Relaxed structures from a DFT study of interstitial Co in GaSb (F-43m)

They can include metastable forms and reference structures, such as a clean host or a free molecule. Learned potentials proposed many of the starting structures, and made any amorphous part.

A periodic cell (CoGa27Sb27, charge +3, atomic moments summing to 3.1 μB), relaxed in r2SCAN+rVV10:
55
Lattice="9.157 0 -9.157 0 9.157 -9.157 9.157 9.157 0" pbc="T T T"
Sb 10.714 10.65 -16.815
Sb 13.75 13.705 -16.793
Sb 16.803 16.748 -16.807
Ga 9.159 6.104 -15.252
Sb 13.759 10.645 -13.765
Sb 16.786 13.711 -13.754
Sb 10.69 7.608 -13.741
Sb 7.634 10.682 -13.717
Sb 10.576 13.725 -13.739
Sb 13.719 16.893 -13.722
Co 12.956 14.527 -12.948
Ga 9.161 3.07 -12.204
Ga 6.176 6.114 -12.21
Ga 12.21 6.111 -12.211
Ga 9.173 9.154 -12.232
Ga 12.244 12.156 -12.232
Sb 10.69 4.574 -10.695
Sb 7.645 7.649 -10.661
Sb 13.739 7.607 -10.691
Sb 4.593 10.699 -10.673
Sb 10.682 10.68 -10.681
Sb 16.811 10.651 -10.718
Sb 7.618 13.721 -10.67
Sb 10.677 16.788 -10.675
Sb 13.743 13.728 -10.569
Ga 12.2 3.067 -9.166
Ga 9.169 6.096 -9.166
Ga 15.252 6.1 -9.158
Ga 12.236 9.152 -9.17
Ga 18.305 9.156 -9.151
Ga 9.162 12.225 -9.155
Ga 6.197 2.98 -9.122
Ga 3.01 6.14 -9.105
Ga 6.088 9.17 -9.147
Sb 7.634 4.593 -7.628
Sb 4.592 7.623 -7.62
Sb 10.665 7.644 -7.642
Sb 7.653 10.663 -7.649
Sb 13.72 10.68 -7.632
Sb 10.673 13.723 -7.615
Ga 6.181 0.03 -6.174
Ga 9.131 2.98 -6.189
Ga 12.218 6.11 -6.174
Ga 3.057 3.072 -6.094
Ga 6.096 6.109 -6.087
Ga 3.044 9.141 -6.103
Ga 9.155 9.167 -6.084
Ga 6.123 12.186 -6.123
Sb 4.58 4.574 -4.578
Sb 7.626 7.626 -4.584
Sb 10.674 10.7 -4.591
Ga 6.097 3.072 -3.053
Ga 3.006 0.073 -3.003
Ga 9.112 6.138 -3.003
Ga 6.099 9.142 -3.046

A periodic cell (CoGa27Sb27, charge +3, atomic moments summing to 2 μB), relaxed in r2SCAN+rVV10:
55
Lattice="9.157 0 -9.157 0 9.157 -9.157 9.157 9.157 0" pbc="T T T"
Sb 10.676 10.668 -16.799
Sb 13.747 13.716 -16.808
Sb 16.789 16.785 -16.793
Ga 9.16 6.134 -15.28
Ga 12.194 9.172 -15.278
Ga 12.223 15.275 -15.255
Sb 10.683 7.621 -13.737
Sb 7.629 10.682 -13.733
Sb 13.735 10.666 -13.735
Sb 10.668 13.719 -13.726
Co 13.717 13.688 -13.703
Sb 16.803 13.719 -13.746
Sb 13.737 16.813 -13.736
Ga 9.159 3.049 -12.192
Ga 12.213 6.123 -12.216
Ga 9.143 9.161 -12.227
Ga 15.279 9.171 -12.194
Ga 12.17 12.196 -12.166
Ga 15.253 15.275 -12.219
Sb 10.69 4.571 -10.694
Sb 7.633 7.607 -10.68
Sb 13.735 7.618 -10.688
Sb 10.66 10.631 -10.661
Sb 4.582 10.682 -10.689
Sb 16.796 10.667 -10.676
Sb 7.633 13.724 -10.686
Sb 13.726 13.72 -10.662
Sb 10.68 16.786 -10.68
Ga 9.156 0.003 -9.157
Ga 6.126 3.048 -9.153
Ga 12.192 3.049 -9.164
Ga 3.035 6.137 -9.151
Ga 9.159 6.095 -9.159
Ga 6.088 9.163 -9.171
Ga 9.158 12.234 -9.156
Ga 12.229 9.158 -9.145
Sb 7.651 10.634 -7.653
Sb 7.626 4.573 -7.624
Sb 4.58 7.622 -7.63
Sb 10.681 7.604 -7.635
Sb 13.733 10.681 -7.63
Sb 10.683 13.726 -7.631
Ga 6.126 0.025 -6.125
Ga 9.157 3.049 -6.124
Ga 3.056 3.073 -6.103
Ga 6.104 6.123 -6.101
Ga 9.173 9.162 -6.09
Ga 6.141 12.199 -6.141
Sb 4.579 4.572 -4.581
Sb 7.632 7.621 -4.58
Sb 10.685 10.682 -4.582
Ga 6.103 3.075 -3.057
Ga 3.034 0.025 -3.035
Ga 9.156 6.134 -3.035
Ga 6.124 6.132 -0.008

A periodic cell (CoGa27Sb27, charge +1, atomic moments summing to 1.8 μB), relaxed in r2SCAN+rVV10 with forces of up to 0.13 eV/Å left:
55
Lattice="9.157 0 -9.157 0 9.157 -9.157 9.157 9.157 0" pbc="T T T"
Sb 10.65 10.721 -16.824
Sb 13.714 13.761 -16.813
Sb 16.737 16.822 -16.833
Ga 9.167 6.204 -15.342
Ga 12.15 9.173 -15.323
Sb 16.901 13.735 -13.776
Sb 10.658 13.759 -13.758
Sb 13.719 16.789 -13.756
Sb 10.679 7.654 -13.741
Sb 13.728 10.641 -13.739
Sb 7.615 10.692 -13.744
Co 14.492 12.987 -12.98
Ga 9.133 9.158 -12.227
Ga 12.148 12.252 -12.186
Ga 15.24 15.259 -12.235
Sb 10.685 4.597 -10.689
Sb 7.612 7.614 -10.702
Sb 13.714 7.639 -10.698
Sb 4.57 10.691 -10.699
Sb 10.66 10.672 -10.688
Sb 16.773 10.704 -10.699
Sb 7.612 13.742 -10.704
Sb 10.64 16.821 -10.735
Sb 13.692 13.727 -10.575
Ga 9.146 6.106 -9.168
Ga 2.977 6.202 -9.151
Ga 6.089 9.16 -9.181
Ga 12.207 9.168 -9.166
Ga 18.296 9.173 -9.177
Ga 9.139 12.229 -9.174
Ga 6.116 3.03 -9.114
Sb 10.658 7.656 -7.657
Sb 10.666 13.748 -7.65
Sb 7.624 4.598 -7.63
Sb 4.573 7.654 -7.638
Sb 7.622 10.676 -7.65
Sb 13.714 10.684 -7.622
Ga 6.13 12.26 -6.161
Ga 9.136 3.059 -6.109
Ga 6.084 6.112 -6.113
Ga 12.183 6.126 -6.131
Ga 9.147 9.168 -6.108
Ga 15.247 9.169 -6.105
Ga 12.197 12.231 -6.116
Sb 4.568 4.587 -4.59
Sb 7.617 7.639 -4.6
Sb 10.692 10.682 -4.6
Ga 6.09 3.058 -3.067
Ga 3.045 6.11 -3.073
Ga 9.126 6.107 -3.074
Ga 12.211 9.166 -3.069
Ga 0.043 3.03 -3.041
Ga 6.116 9.137 -3.041
Ga 3.051 3.059 -0.021
Ga 6.085 6.108 -0.033

A periodic cell (CoGa27Sb27, charge -1), relaxed in r2SCAN+rVV10 with forces of up to 0.15 eV/Å left:
55
Lattice="9.157 0 -9.157 0 9.157 -9.157 9.157 9.157 0" pbc="T T T"
Sb 13.852 13.619 -16.944
Sb 10.692 10.803 -16.659
Sb 16.595 16.799 -16.603
Ga 12.35 15.149 -15.464
Ga 9.225 12.405 -15.076
Sb 16.95 13.62 -13.857
Sb 10.692 7.613 -13.756
Sb 13.842 10.534 -13.845
Sb 7.636 10.711 -13.726
Sb 10.995 13.875 -13.62
Sb 13.615 16.526 -13.6
Ga 12.326 12.012 -12.322
Ga 15.483 15.15 -12.343
Ga 9.164 9.153 -12.227
Ga 6.122 12.213 -12.182
Ga 9.382 15.378 -12.054
Ga 12.042 18.126 -12.051
Co 11.818 15.665 -11.817
Sb 13.626 13.88 -10.994
Sb 4.562 10.586 -10.76
Sb 10.699 4.559 -10.698
Sb 7.657 7.592 -10.724
Sb 13.752 7.618 -10.691
Sb 10.729 10.662 -10.724
Sb 16.641 10.823 -10.691
Sb 7.732 13.762 -10.735
Sb 10.334 17.142 -10.331
Ga 12.044 15.374 -9.382
Ga 9.171 6.087 -9.159
Ga 6.091 9.095 -9.2
Ga 12.232 9.156 -9.152
Ga 3.06 12.123 -9.229
Ga 9.19 12.184 -9.194
Ga 15.072 12.422 -9.204
Ga 6.191 15.257 -9.218
Ga 8.768 0.351 -8.781
Sb 4.543 7.538 -7.732
Sb 7.696 10.584 -7.7
Sb 10.726 13.76 -7.736
Sb 7.637 4.577 -7.627
Sb 10.734 7.591 -7.645
Sb 13.725 10.718 -7.624
Ga 3.06 9.075 -6.186
Ga 6.183 12.124 -6.181
Ga 9.215 15.264 -6.197
Ga 6.12 6.124 -6.117
Ga 9.198 9.097 -6.091
Ga 12.176 12.218 -6.118
Ga 5.878 0.014 -5.871
Sb 4.597 4.565 -4.598
Sb 10.75 10.59 -4.56
Sb 7.726 7.546 -4.542
Ga 3.076 6.083 -3.073
Ga 6.183 9.081 -3.057
Ga 9.226 12.127 -3.055

A periodic cell (CoGa27Sb27, charge -1, atomic moments summing to 1.6 μB), relaxed in r2SCAN+rVV10 with forces of up to 0.18 eV/Å left:
55
Lattice="9.157 0 -9.157 0 9.157 -9.157 9.157 9.157 0" pbc="T T T"
Sb 13.849 13.739 -16.884
Sb 10.715 10.739 -16.806
Sb 16.835 16.809 -16.826
Ga 12.302 9.348 -15.189
Ga 12.398 15.016 -15.118
Sb 10.749 7.722 -13.754
Sb 7.649 10.68 -13.756
Sb 16.922 13.736 -13.844
Sb 13.758 16.827 -13.763
Sb 13.757 11.055 -13.74
Sb 10.589 13.722 -13.647
Co 13.145 13.541 -13.156
Ga 15.084 14.958 -12.445
Ga 15.205 9.345 -12.287
Ga 9.039 9.022 -12.232
Ga 11.898 12.077 -11.904
Sb 7.476 7.414 -10.819
Sb 10.715 4.608 -10.703
Sb 13.763 7.722 -10.74
Sb 4.612 10.678 -10.705
Sb 16.819 10.744 -10.713
Sb 7.648 13.751 -10.707
Sb 10.697 16.821 -10.689
Sb 13.626 13.711 -10.582
Sb 10.507 10.45 -10.528
Ga 9.185 0.059 -9.179
Ga 6.121 3.067 -9.17
Ga 9.154 6.137 -9.18
Ga 6.136 9.076 -9.239
Ga 3.052 6.18 -9.101
Ga 12.223 9.042 -9.059
Ga 9.143 12.219 -9.139
Sb 7.706 10.573 -7.708
Sb 13.752 10.679 -7.655
Sb 7.627 4.604 -7.637
Sb 4.582 7.725 -7.592
Sb 10.709 13.747 -7.646
Sb 10.786 7.441 -7.519
Ga 6.268 12.204 -6.248
Ga 6.139 0.007 -6.145
Ga 3.086 3.057 -6.122
Ga 9.162 3.071 -6.127
Ga 0.103 6.169 -6.136
Ga 6.119 6.15 -6.115
Ga 9.236 9.085 -6.133
Sb 4.598 4.606 -4.594
Sb 7.598 7.723 -4.579
Sb 10.716 10.674 -4.613
Ga 3.074 0.013 -3.069
Ga 0.064 3.07 -3.091
Ga 6.124 3.056 -3.079
Ga 3.077 6.145 -3.067
Ga 9.115 6.184 -3.047
Ga 6.141 6.167 -0.085
Ga 3.097 3.073 -0.038

A periodic cell (CoGa27Sb27, charge -3), relaxed in r2SCAN+rVV10:
55
Lattice="9.157 0 -9.157 0 9.157 -9.157 9.157 9.157 0" pbc="T T T"
Sb 13.937 13.764 -16.891
Sb 10.736 10.808 -16.778
Sb 16.842 16.909 -16.836
Ga 9.228 6.229 -15.285
Ga 12.328 9.393 -15.16
Ga 12.771 14.737 -14.753
Sb 16.88 13.787 -13.883
Sb 13.777 11.139 -13.784
Sb 13.792 17.005 -13.806
Sb 10.735 7.771 -13.738
Sb 7.686 10.737 -13.735
Sb 10.562 13.757 -13.552
Co 12.976 13.284 -12.967
Ga 14.734 14.76 -12.695
Ga 9.197 3.159 -12.264
Ga 15.172 9.408 -12.331
Ga 12.219 6.177 -12.204
Ga 8.924 8.944 -12.206
Ga 11.727 11.87 -11.837
Sb 7.313 7.27 -10.905
Sb 10.689 4.669 -10.67
Sb 13.756 7.781 -10.74
Sb 4.623 10.712 -10.675
Sb 16.792 10.812 -10.734
Sb 7.645 13.8 -10.682
Sb 10.702 16.885 -10.699
Sb 13.472 13.665 -10.54
Sb 10.385 10.304 -10.415
Ga 6.148 9.025 -9.273
Ga 9.203 0.157 -9.197
Ga 12.276 3.15 -9.178
Ga 6.094 3.165 -9.191
Ga 15.305 6.238 -9.238
Ga 3.036 6.223 -9.09
Ga 9.145 6.299 -9.139
Ga 9.136 12.228 -9.125
Ga 12.2 8.972 -8.962
Sb 7.752 10.507 -7.731
Sb 13.738 10.741 -7.699
Sb 7.636 4.639 -7.63
Sb 4.566 7.75 -7.577
Sb 10.678 13.804 -7.635
Sb 10.929 7.289 -7.345
Ga 6.341 12.133 -6.305
Ga 6.156 0.156 -6.165
Ga 3.071 3.094 -6.132
Ga 9.193 3.159 -6.081
Ga 6.12 6.168 -6.109
Ga 9.304 9.017 -6.144
Sb 4.585 4.633 -4.582
Sb 7.588 7.762 -4.566
Sb 10.68 10.724 -4.621
Ga 3.079 0.096 -3.085
Ga 6.13 3.092 -3.063
Ga 9.091 6.23 -3.029

A periodic cell (CoGa27Sb27, charge -2, atomic moments summing to 0.7 μB), relaxed in r2SCAN+rVV10:
55
Lattice="9.157 0 -9.157 0 9.157 -9.157 9.157 9.157 0" pbc="T T T"
Sb 13.929 13.753 -16.901
Sb 10.733 10.791 -16.791
Sb 16.847 16.894 -16.84
Ga 9.234 6.221 -15.298
Ga 12.316 9.412 -15.144
Ga 12.743 14.785 -14.806
Sb 16.896 13.766 -13.886
Sb 13.763 11.18 -13.767
Sb 13.8 16.999 -13.811
Sb 10.729 7.758 -13.741
Sb 7.676 10.748 -13.74
Sb 10.547 13.737 -13.557
Co 12.934 13.389 -12.932
Ga 14.795 14.802 -12.693
Ga 15.157 9.431 -12.311
Ga 12.212 6.177 -12.201
Ga 8.92 8.954 -12.226
Ga 11.73 11.898 -11.823
Sb 7.333 7.286 -10.884
Sb 10.69 4.66 -10.674
Sb 13.759 7.763 -10.735
Sb 4.616 10.714 -10.687
Sb 16.81 10.792 -10.724
Sb 7.653 13.782 -10.692
Sb 10.716 16.853 -10.701
Sb 13.509 13.671 -10.542
Sb 10.404 10.285 -10.427
Ga 6.128 9.038 -9.272
Ga 9.217 0.121 -9.202
Ga 6.12 3.138 -9.186
Ga 12.264 3.137 -9.184
Ga 3.047 6.217 -9.065
Ga 9.146 6.27 -9.147
Ga 9.136 12.208 -9.131
Ga 12.221 8.968 -8.953
Sb 7.737 10.504 -7.724
Sb 13.737 10.746 -7.687
Sb 7.629 4.647 -7.63
Sb 4.564 7.761 -7.559
Sb 10.681 13.779 -7.636
Sb 10.894 7.296 -7.361
Ga 6.334 12.148 -6.306
Ga 6.172 0.145 -6.178
Ga 3.076 3.096 -6.117
Ga 9.185 3.139 -6.114
Ga 6.112 6.173 -6.102
Ga 9.296 9.034 -6.13
Sb 4.58 4.643 -4.578
Sb 7.566 7.781 -4.567
Sb 10.693 10.716 -4.613
Ga 3.076 0.074 -3.075
Ga 0.047 3.14 -3.096
Ga 6.119 3.098 -3.069
Ga 9.073 6.244 -3.04
Ga 6.163 6.226 -0.087

A periodic cell (CoGa27Sb27, atomic moments summing to 1.1 μB), relaxed in r2SCAN+rVV10 with forces of up to 0.18 eV/Å left:
55
Lattice="9.157 0 -9.157 0 9.157 -9.157 9.157 9.157 0" pbc="T T T"
Sb 13.846 13.647 -16.92
Sb 10.699 10.802 -16.666
Sb 16.643 16.798 -16.644
Ga 12.328 15.169 -15.436
Ga 9.181 12.37 -15.117
Sb 10.696 7.61 -13.755
Sb 13.833 10.558 -13.828
Sb 16.928 13.645 -13.846
Sb 7.638 10.697 -13.71
Sb 10.942 13.825 -13.643
Sb 13.657 16.586 -13.644
Ga 12.306 12.013 -12.299
Ga 15.447 15.164 -12.318
Ga 9.167 9.135 -12.227
Ga 6.101 12.193 -12.19
Ga 9.287 15.358 -12.144
Ga 12.081 18.152 -12.068
Co 11.807 15.648 -11.811
Sb 13.647 13.826 -10.932
Sb 10.699 4.562 -10.698
Sb 7.65 7.595 -10.716
Sb 13.758 7.609 -10.696
Sb 4.559 10.597 -10.725
Sb 10.723 10.641 -10.717
Sb 16.653 10.81 -10.696
Sb 7.716 13.732 -10.748
Sb 10.322 17.06 -10.379
Ga 12.123 15.396 -9.31
Ga 5.959 3.218 -9.163
Ga 9.175 6.089 -9.169
Ga 6.113 9.116 -9.187
Ga 12.236 9.134 -9.161
Ga 3.058 12.152 -9.209
Ga 9.201 12.188 -9.2
Ga 6.197 15.257 -9.224
Ga 8.819 0.344 -8.819
Sb 4.573 7.588 -7.69
Sb 7.697 10.618 -7.689
Sb 10.748 13.746 -7.732
Sb 7.636 4.596 -7.631
Sb 10.724 7.591 -7.645
Sb 13.709 10.7 -7.628
Ga 3.053 9.097 -6.159
Ga 6.173 12.143 -6.169
Ga 9.226 15.261 -6.196
Ga 6.104 6.103 -6.112
Ga 9.197 9.113 -6.106
Ga 12.181 12.203 -6.106
Ga 5.953 0.03 -5.945
Sb 4.586 4.558 -4.59
Sb 7.684 7.582 -4.582
Sb 10.733 10.596 -4.554
Ga 3.073 6.084 -3.07
Ga 6.167 9.093 -3.053
Ga 9.212 12.146 -3.053

A periodic cell (CoGa27Sb27, atomic moments summing to 2.4 μB), relaxed in r2SCAN+rVV10 with forces of up to 0.12 eV/Å left:
55
Lattice="9.157 0 -9.157 0 9.157 -9.157 9.157 9.157 0" pbc="T T T"
Sb 10.651 10.733 -16.821
Sb 13.727 13.757 -16.807
Sb 16.757 16.833 -16.825
Ga 12.152 9.173 -15.323
Sb 16.901 13.746 -13.788
Sb 13.72 16.782 -13.754
Sb 10.674 7.665 -13.748
Sb 13.719 10.643 -13.743
Sb 7.617 10.687 -13.739
Sb 10.666 13.754 -13.742
Co 14.492 12.965 -12.978
Ga 15.223 15.217 -12.258
Ga 12.196 6.125 -12.233
Ga 9.13 9.143 -12.216
Ga 12.155 12.237 -12.175
Sb 10.684 4.594 -10.697
Sb 7.592 7.59 -10.722
Sb 13.72 7.645 -10.693
Sb 4.577 10.686 -10.695
Sb 10.643 10.67 -10.677
Sb 16.772 10.726 -10.701
Sb 7.62 13.747 -10.695
Sb 10.647 16.832 -10.713
Sb 13.687 13.739 -10.578
Ga 9.139 6.102 -9.177
Ga 15.25 6.12 -9.178
Ga 6.103 9.146 -9.181
Ga 12.195 9.165 -9.167
Ga 18.287 9.192 -9.185
Ga 9.146 12.226 -9.163
Ga 6.097 3.038 -9.125
Ga 2.976 6.184 -9.146
Sb 10.661 7.642 -7.654
Sb 7.632 10.677 -7.657
Sb 7.619 4.594 -7.631
Sb 4.569 7.663 -7.645
Sb 13.712 10.68 -7.624
Sb 10.669 13.768 -7.649
Ga 0.02 6.189 -6.186
Ga 9.136 3.066 -6.103
Ga 6.083 6.125 -6.119
Ga 12.183 6.112 -6.131
Ga 9.148 9.165 -6.119
Ga 15.243 9.164 -6.106
Ga 6.132 12.249 -6.149
Ga 12.19 12.235 -6.123
Sb 4.565 4.594 -4.593
Sb 7.623 7.645 -4.594
Sb 10.693 10.678 -4.601
Ga 0.033 3.039 -3.064
Ga 6.091 3.063 -3.066
Ga 9.138 6.119 -3.064
Ga 12.21 9.162 -3.07
Ga 6.116 9.151 -3.043
Ga 3.055 3.066 -0.022

A periodic cell (CoGa27Sb27, charge +2, atomic moments summing to 1.2 μB), relaxed in r2SCAN+rVV10 with forces of up to 0.13 eV/Å left:
55
Lattice="9.157 0 -9.157 0 9.157 -9.157 9.157 9.157 0" pbc="T T T"
Sb 10.652 10.714 -16.82
Sb 13.711 13.757 -16.815
Sb 16.737 16.812 -16.833
Ga 9.173 6.221 -15.336
Ga 12.16 9.188 -15.316
Sb 16.903 13.719 -13.783
Sb 10.655 13.756 -13.762
Sb 13.713 16.786 -13.761
Sb 10.685 7.655 -13.737
Sb 13.737 10.644 -13.73
Sb 7.614 10.687 -13.746
Co 14.501 12.981 -12.97
Ga 9.126 9.161 -12.229
Ga 12.141 12.268 -12.184
Ga 15.228 15.263 -12.248
Sb 10.684 4.591 -10.688
Sb 7.603 7.598 -10.709
Sb 13.714 7.634 -10.697
Sb 4.569 10.686 -10.7
Sb 10.657 10.66 -10.692
Sb 16.778 10.697 -10.693
Sb 7.612 13.734 -10.703
Sb 10.639 16.812 -10.736
Sb 13.686 13.711 -10.572
Ga 9.143 6.112 -9.171
Ga 6.087 9.163 -9.186
Ga 12.208 9.175 -9.167
Ga 18.299 9.173 -9.173
Ga 9.14 12.236 -9.173
Ga 6.118 3.032 -9.111
Ga 2.982 6.218 -9.148
Sb 10.654 7.652 -7.66
Sb 7.62 10.664 -7.653
Sb 10.666 13.743 -7.651
Sb 7.625 4.593 -7.63
Sb 4.578 7.652 -7.632
Sb 13.712 10.679 -7.62
Ga 6.133 12.276 -6.168
Ga 6.091 0.016 -6.108
Ga 3.04 3.082 -6.117
Ga 9.136 3.063 -6.11
Ga 6.085 6.115 -6.112
Ga 12.179 6.134 -6.135
Ga 9.147 9.176 -6.106
Sb 4.568 4.583 -4.588
Sb 7.617 7.635 -4.601
Sb 10.695 10.678 -4.601
Ga 3.051 0.015 -3.067
Ga 6.089 3.063 -3.068
Ga 3.045 6.115 -3.071
Ga 9.122 6.11 -3.074
Ga 0.045 3.032 -3.04
Ga 6.121 9.145 -3.037
Ga 3.049 3.063 -0.021
Ga 6.085 6.111 -0.035

A periodic cell (CoGa27Sb27, charge +2, atomic moments summing to 2.5 μB), relaxed in r2SCAN+rVV10 with forces of up to 0.11 eV/Å left:
55
Lattice="9.157 0 -9.157 0 9.157 -9.157 9.157 9.157 0" pbc="T T T"
Sb 10.71 10.658 -16.809
Sb 13.752 13.722 -16.789
Sb 16.813 16.756 -16.814
Ga 9.16 6.102 -15.253
Sb 13.753 16.935 -13.769
Sb 10.681 7.616 -13.734
Sb 7.652 10.695 -13.727
Sb 13.743 10.66 -13.745
Sb 10.616 13.704 -13.702
Sb 16.782 13.725 -13.75
Co 12.98 14.493 -12.974
Ga 15.261 15.286 -12.251
Ga 9.158 3.073 -12.213
Ga 12.21 6.111 -12.209
Ga 9.145 9.141 -12.216
Ga 12.203 12.124 -12.183
Sb 10.683 4.578 -10.687
Sb 7.609 7.617 -10.681
Sb 13.734 7.619 -10.684
Sb 10.658 10.64 -10.661
Sb 4.589 10.697 -10.674
Sb 16.807 10.658 -10.712
Sb 7.621 13.723 -10.671
Sb 10.69 16.784 -10.685
Sb 13.704 13.685 -10.595
Ga 12.21 3.072 -9.161
Ga 9.159 6.112 -9.163
Ga 6.092 9.161 -9.154
Ga 9.157 12.218 -9.152
Ga 6.179 3.013 -9.142
Ga 3.02 6.12 -9.117
Ga 12.221 9.146 -9.145
Sb 7.638 4.589 -7.628
Sb 4.579 7.622 -7.625
Sb 10.676 7.62 -7.619
Sb 7.645 10.658 -7.643
Sb 13.734 10.688 -7.644
Sb 10.672 13.721 -7.615
Ga 6.197 0.054 -6.183
Ga 9.159 3.018 -6.165
Ga 3.062 3.064 -6.1
Ga 6.101 6.111 -6.096
Ga 12.261 6.141 -6.123
Ga 3.049 9.147 -6.099
Ga 9.159 9.161 -6.089
Ga 6.119 12.192 -6.118
Sb 4.58 4.574 -4.578
Sb 7.629 7.623 -4.577
Sb 10.676 10.696 -4.586
Ga 6.106 3.067 -3.057
Ga 6.099 9.149 -3.052
Ga 3.029 0.058 -3.026
Ga 9.124 6.125 -3.014
Ga 0.006 0.002 -0.007
Ga 6.098 6.105 -0.006

A periodic cell (CoGa27Sb27, charge +1, atomic moments summing to 2 μB), relaxed in r2SCAN+rVV10 with forces of up to 0.11 eV/Å left:
55
Lattice="9.157 0 -9.157 0 9.157 -9.157 9.157 9.157 0" pbc="T T T"
Sb 10.662 10.66 -16.785
Sb 13.731 13.723 -16.786
Sb 16.781 16.769 -16.777
Ga 12.212 15.244 -15.255
Ga 15.257 18.288 -15.251
Ga 9.15 12.182 -15.235
Sb 10.695 7.593 -13.724
Sb 7.625 10.654 -13.729
Sb 13.741 10.695 -13.738
Sb 10.685 13.717 -13.738
Sb 16.787 13.722 -13.731
Sb 13.735 16.764 -13.732
Ga 9.167 9.143 -12.199
Ga 6.121 12.187 -12.192
Ga 12.192 12.196 -12.186
Ga 9.168 15.219 -12.183
Ga 15.263 15.245 -12.208
Ga 12.216 18.289 -12.212
Ga 12.153 6.027 -12.149
Sb 7.639 7.606 -10.688
Sb 13.727 7.588 -10.69
Sb 4.574 10.663 -10.687
Sb 10.685 10.66 -10.678
Sb 16.783 10.66 -10.662
Sb 7.639 13.708 -10.674
Sb 13.74 13.722 -10.683
Sb 10.689 16.774 -10.685
Sb 10.637 4.507 -10.636
Ga 12.208 9.141 -9.16
Ga 6.134 9.159 -9.175
Ga 9.169 12.185 -9.161
Ga 6.125 15.226 -9.153
Ga 12.191 15.222 -9.159
Ga 9.154 18.268 -9.152
Ga 9.136 6.085 -9.134
Ga 3.067 12.169 -9.135
Ga 15.236 12.183 -9.147
Sb 4.588 7.618 -7.662
Sb 7.619 4.54 -7.619
Sb 10.691 7.603 -7.639
Sb 7.645 10.672 -7.641
Sb 13.733 10.655 -7.62
Sb 10.679 13.71 -7.632
Ga 6.116 6.085 -6.105
Ga 3.059 9.148 -6.116
Ga 9.182 9.157 -6.133
Ga 6.13 12.201 -6.129
Ga 12.199 12.187 -6.111
Ga 9.159 15.228 -6.117
Sb 4.559 4.561 -4.552
Sb 7.671 7.616 -4.583
Co 4.647 7.671 -4.636
Sb 10.688 10.664 -4.57
Ga 6.118 9.143 -3.058
Ga 9.137 12.17 -3.063

A periodic cell (CoGa27Sb27, charge +1, atomic moments summing to 1.9 μB), relaxed in r2SCAN+rVV10 with forces of up to 0.19 eV/Å left:
55
Lattice="9.157 0 -9.157 0 9.157 -9.157 9.157 9.157 0" pbc="T T T"
Ga 12.207 12.202 -18.295
Sb 10.666 10.675 -16.786
Sb 13.73 13.729 -16.788
Sb 16.783 16.788 -16.792
Ga 12.209 9.166 -15.255
Ga 9.156 12.192 -15.253
Ga 15.244 12.2 -15.266
Ga 12.218 15.237 -15.252
Sb 7.584 10.682 -13.756
Sb 10.668 7.618 -13.737
Sb 13.731 10.683 -13.738
Sb 10.667 13.731 -13.735
Sb 16.765 13.724 -13.747
Sb 13.721 16.787 -13.73
Ga 9.108 9.185 -12.223
Ga 6.084 12.195 -12.186
Ga 12.217 12.21 -12.227
Ga 15.247 15.238 -12.227
Ga 9.15 15.256 -12.205
Ga 12.193 18.303 -12.202
Co 10.499 7.633 -10.757
Sb 10.659 4.561 -10.688
Sb 7.598 7.615 -10.665
Sb 13.738 7.618 -10.686
Sb 4.558 10.67 -10.676
Sb 10.668 10.698 -10.684
Sb 16.778 10.669 -10.684
Sb 7.622 13.73 -10.688
Sb 13.722 13.734 -10.68
Sb 10.673 16.78 -10.684
Ga 12.185 9.134 -9.167
Ga 15.238 12.186 -9.179
Ga 12.199 15.26 -9.159
Ga 9.117 6.059 -9.115
Ga 6.083 9.165 -9.128
Ga 9.13 12.209 -9.135
Ga 6.108 15.239 -9.141
Sb 7.591 4.535 -7.614
Sb 4.56 7.619 -7.621
Sb 10.662 7.615 -7.615
Sb 7.615 10.682 -7.622
Sb 13.714 10.674 -7.636
Sb 10.678 13.736 -7.634
Ga 6.086 6.096 -6.099
Ga 15.235 9.129 -6.121
Ga 9.126 9.16 -6.095
Ga 12.178 12.19 -6.109
Ga 9.13 15.236 -6.108
Sb 4.57 4.545 -4.59
Sb 7.616 7.613 -4.578
Sb 10.67 10.67 -4.574
Ga 3.062 6.076 -3.066
Ga 6.099 9.159 -3.069
Ga 9.12 12.194 -3.074
Ga 9.154 9.147 -0.005

A periodic cell (CoGa27Sb27, atomic moments summing to 1.1 μB), relaxed in r2SCAN+rVV10 with forces of up to 0.19 eV/Å left:
55
Lattice="9.157 0 -9.157 0 9.157 -9.157 9.157 9.157 0" pbc="T T T"
Sb 10.635 10.717 -16.755
Sb 13.711 13.689 -16.773
Sb 16.68 16.788 -16.8
Co 9.953 8.25 -15.995
Ga 12.198 15.235 -15.261
Ga 15.249 12.187 -15.239
Sb 16.796 13.743 -13.754
Sb 13.698 10.645 -13.747
Sb 7.597 10.672 -13.704
Sb 10.668 13.725 -13.725
Sb 13.715 16.772 -13.737
Sb 10.694 7.612 -13.598
Ga 15.235 9.139 -12.196
Ga 9.13 9.165 -12.165
Ga 6.067 12.185 -12.178
Ga 12.194 12.182 -12.213
Ga 18.288 12.19 -12.206
Ga 9.138 15.242 -12.201
Ga 15.271 15.265 -12.224
Ga 12.18 18.275 -12.214
Sb 10.666 4.524 -10.657
Sb 7.622 7.613 -10.663
Sb 13.726 7.599 -10.674
Sb 4.562 10.617 -10.674
Sb 16.789 10.643 -10.668
Sb 10.68 10.671 -10.664
Sb 7.63 13.697 -10.678
Sb 13.757 13.704 -10.714
Sb 10.676 16.752 -10.673
Ga 9.153 6.076 -9.15
Ga 12.196 9.116 -9.152
Ga 3.057 12.146 -9.157
Ga 15.265 12.18 -9.156
Ga 6.075 15.188 -9.171
Ga 12.226 15.211 -9.174
Ga 6.099 9.117 -9.132
Ga 9.147 12.175 -9.136
Ga 9.155 18.266 -9.135
Sb 7.607 4.571 -7.627
Sb 4.559 7.6 -7.626
Sb 10.665 7.608 -7.62
Sb 7.612 10.661 -7.614
Sb 13.713 10.669 -7.643
Sb 10.681 13.707 -7.637
Ga 9.102 3.061 -6.066
Ga 6.085 6.085 -6.093
Ga 3.017 9.106 -6.1
Ga 9.138 9.13 -6.092
Ga 15.221 9.172 -6.087
Ga 12.183 12.172 -6.109
Ga 9.169 15.251 -6.111
Sb 4.562 4.536 -4.588
Sb 7.607 7.612 -4.566
Sb 10.66 10.663 -4.57
Ga 3.075 6.018 -3.012
